Crystal, Space group, measured, Theory, Remark, Formation energy [eV per atom]
Al1 Co1 La2 O6, "P4/mmm, tetragonal", -, PBE, -, -2.72
Co2 K1 Mg9, "P6/mmm, hexagonal", -, optB88-vdW, -, 0.07
Co2 Ge4 Ir1 Pd1, "Pm, monoclinic", -, PBE, -, -0.27
Hf1 N3 Nb1 Ti1, "P3m1, trigonal", -, SevenNet-l3i5 (machine-learned potential), -, -1.48
LaScB2Te6, R-3, -, r²SCAN, -, -0.55
L11 CuPt, -, -, PBE, -, -0.16
C2 W1, "P6₃/mmc, hexagonal", -, PBEsol, -, 1.12
PZT 50/50 (Pb₂ZrTiO₆), "R3m, rhombohedral", -, PBEsol, -, -2.47
GeSb, Pm-3m, -, PBE, -, 0.29
Hf1 S6 Sn1 Sr2, "P-3m1, trigonal", -, PBE, doubtful: it includes the strain energy of another functional's geometry, -1.29
S2 Se2 Sn1 Zr1, "P3m1, trigonal", -, PBE+D3(BJ), -, -0.96
SnSiO4, P2, -, SevenNet-0+D3(BJ) (machine-learned potential), -, -2.11
dimolybdenum nitride (Mo₂N), "I4₁/amd, tetragonal", "formation enthalpy -81.89 kJ/mol, or -0.2829 eV/atom (powder, 298 K, combustion calorimetry)", PBE, doubtful: it includes the strain energy of another functional's geometry, -0.27
Bi1 Ge2 S8 Sb3, "Cm, monoclinic", -, rev-vdW-DF2, -, -0.18
Sn2SbCl, P-6m2, -, PBEsol, -, -0.31
Ni3SSe2, Cmcm, -, PBEsol, doubtful: it includes the strain energy of another functional's geometry, -0.19
Cu1 N2 Rb1 Ti1, "P-4m2, tetragonal", -, PET-OMAD-S (machine-learned potential), -, -0.65
Al1 Os2 Ta1, "Fm-3m, cubic", -, MACE-MPA-0 (machine-learned potential), -, -0.57
C1 O1 Zr2, "P4/mmm, tetragonal", -, PBEsol, -, -1.84
WTi2SnS8, C2/m, -, PBEsol, doubtful: it includes the strain energy of another functional's geometry, -0.89
O6 Pb1 Sc2 Zr1, "P4/mmm, tetragonal", -, SevenNet-0 (machine-learned potential), -, -2.54
NiAs-type molybdenum mononitride, -, MoN (phase not stated): formation enthalpy -0.369 eV/atom, PBE, doubtful: it includes the strain energy of another functional's geometry, -0.13
Sr2HfPbO6, Amm2, -, PBE, doubtful: it includes the strain energy of another functional's geometry, -2.47
C3 Sn2 Zn2, "R3m, rhombohedral", -, PBEsol, -, 0.88
Sn3GeSi2, Imm2, -, RPBE, -, 0.13
H6 Li1 Pb1 Ti1, "F-43m, cubic", -, r²SCAN, doubtful: it includes the strain energy of another functional's geometry, 0.07
Ag2 Au1 Cl3, "P-3m1, trigonal", -, r2SCAN+SOC, doubtful: it includes the strain energy of another functional's geometry, -0.36
strontium titanate (SrTiO₃), "P3m1, trigonal", "SrTiO3 (perovskite, Pm-3m): formation enthalpy -1653 kJ/mol (galvanic cell measurements)", MACE-MPA-0 (machine-learned potential), -, -2.89
calcium pyroniobate (Ca₂Nb₂O₇), "Cmc2₁, orthorhombic", Ca2Nb2O7 (P21): formation enthalpy -3346 kJ/mol (298.15 K), SevenNet-l3i5 (machine-learned potential), -, -2.83
Hg2 Mg1 S2 Se1, "P3m1, trigonal", -, revTPSS, doubtful: it includes the strain energy of another functional's geometry, -0.53
Ge2 O8 Si1 Zr1, "P3m1, trigonal", -, PBEsol, -, -2.27
Ag1 Co1 Si2, "Pmn2₁, orthorhombic", -, MACE-MPA-0 (machine-learned potential), -, 0.03